crystal & space group & system & experiment & theory & remark & result \\
\hline
ILiMgSe & R3m & - & - & GW (G0W0@PBE) & - & calculated smallest direct gap 4.713 eV \\
BaSe$_3$Si & C2/m & - & - & HSE & - & mean distance from Si to its 4 nearest neighbours 2.267 Å \\
O$_8$Sn$_3$Zr & Immm & - & - & LDA & - & energy of mixing from SnO2 and ZrO2 in the P42/mnm structure 23.77 meV/atom \\
Be2Sn2P3As & C2 & +1.2% biaxial strain in the (001) plane & - & r²SCAN & doubtful & mean electronic relative permittivity 10.28; long-wavelength refractive index (mean over directions) 3.206 \\
ordered Mg$_{0.5}$Cd$_{0.5}$S & R3m & at 3 GPa & - & GGA-PBEsol & - & volume 22.6 Å³ per atom \\
BInPSb & R3m & -1.5% uniaxial strain along [0001], other dimensions held & - & MACE-MPA-0+D3(BJ) (machine-learned potential) & - & energy relative to the unstrained cell 2.277 meV/atom; uniaxial stress, positive in tension -2.283 GPa \\
BSe (boron monoselenide) & R$\bar{3}$m & +1.6% biaxial strain in the (0001) plane, other dimensions held & - & rev-vdW-DF2 & doubtful: a control may not isolate what it is meant to, or may not be quite as described; without LO-TO splitting & highest zone-center phonon frequency 1023 cm⁻¹ \\
ordered Pd$_5$Zn$_{0.5}$Hg$_{0.5}$ & C2/m & - & - & LDA & doubtful: it includes the strain energy of another functional's geometry & formation energy -0.16 eV per atom \\
N$_2$OScTa & Pmc2$_1$ & - & - & r2SCAN+D3(BJ)-ATM & - & hole mass (harmonic mean over directions) 0.690 m_e \\
AlCu$_7$ & Fm$\bar{3}$m & on the lattice of Rh7Al & - & GGA-PBEsol & - & density of states within about 0.2 eV of the Fermi level 0.282 states/eV per atom \\
Mg2Pd & I4/mcm & - & - & SevenNet-l3i5 (machine-learned potential) & - & elastic constant C44 11.82 GPa; Poisson's ratio (Hill average) 0.395; longitudinal speed of sound in a polycrystal 4.158 km/s; transverse speed of sound in a polycrystal 1.732 km/s; elastic Debye temperature 217.9 K \\
InTi$_2$ & Cmcm & -2.25% biaxial strain in the (001) plane & - & HSE & - & volume 17.6 Å³ per atom \\
InGaAl2Sb4 & P-4m2 & at 2 GPa & - & HSE & - & calculated band gap 1.23 eV \\
brownmillerite-type In$_2$O$_5$Sr$_2$ & - & +2% uniaxial strain along [001], other dimensions held & - & HISS & - & calculated band gap 3.01 eV \\
zinc-blende ZnTe & - & +1.5% shear strain between [001] and [110] & unstrained ZnTe (zinc blende, F-43m): highest zone-centre phonon 177 cm⁻¹ (single crystal, 300 K, off-resonance Raman) & GGA-PBEsol & without LO-TO splitting & highest zone-center phonon frequency 187 cm⁻¹ \\
Pt3TeSe5 & R3 & - & - & rVV10 & - & bulk modulus 53 GPa \\
VZnZr & P4/nmm & at 2.5 GPa & - & WC & - & density of states within about 0.2 eV of the Fermi level 0.973 states/eV per atom \\
AlLaNiZn & R3m & - & - & PET-OMat-S (machine-learned potential) & - & shear modulus (Hill average) 28.76 GPa; Young's modulus (Hill average) 76.04 GPa; elastic constant C11 125.8 GPa; elastic constant C12 61.68 GPa; elastic constant C13 50.28 GPa; elastic constant C33 83.18 GPa \\
ordered Na$_{1.75}$Li$_{0.25}$O & P$\bar{4}$3m & - & - & PBEsol+D3(BJ) & doubtful: the cell and its end members may not have kept one structure & energy of mixing from Li2O and Na2O in the Fm-3m structure 40.97 meV/atom \\
AlIn$_3$P$_2$Sb$_2$ & P3m1 & on the lattice of Ga3AlP2Sb2 & - & GGA-PBEsol & - & mean distance to the nearest neighbour 2.431 Å; mean distance from the In site to its 4 nearest neighbours 2.531 Å \\
In$_3$Pd$_2$ & P$\bar{3}$m1 & - & - & HSE & - & density of states within about 0.2 eV of the Fermi level 0.254 states/eV per atom \\
NbSi3C4 & R3m & - & - & GGA-PBEsol & - & volume 11.2 Å³ per atom \\
ordered Ba$_{0.5}$Sr$_{0.5}$Te & P4/mmm & - & - & r²SCAN & without LO-TO splitting & highest zone-center phonon frequency 118 cm⁻¹ \\
C$_3$GeSi$_2$ & P3m1 & - & - & GGA-PBEsol & - & static dielectric constant 10.8 \\